* α-Ti (space group P63/mmc, no. 194), +0.8% biaxial strain parallel to (0001): MEAM (force field) volume 17.8 Å³/atom [experiment: unstrained Ti (P63/mmc): volume 17.66 Å³/atom (diffraction)]